Calculated properties

| Crystal | Symmetry | Method | Result | experiment |
|---|---|---|---|---|
| AsIn3Sb2 | I-4m2, No. 119 | DFT (PBE) | bulk elastic modulus 40 GPa | - |
| cadmium thiogallate | Fd-3m, No. 227 | DFT-LDA | mean atomic volume 19.5 Å³/atom | CdGa2S4 (I-4): volume = 22.37 Å³/atom (diffraction) |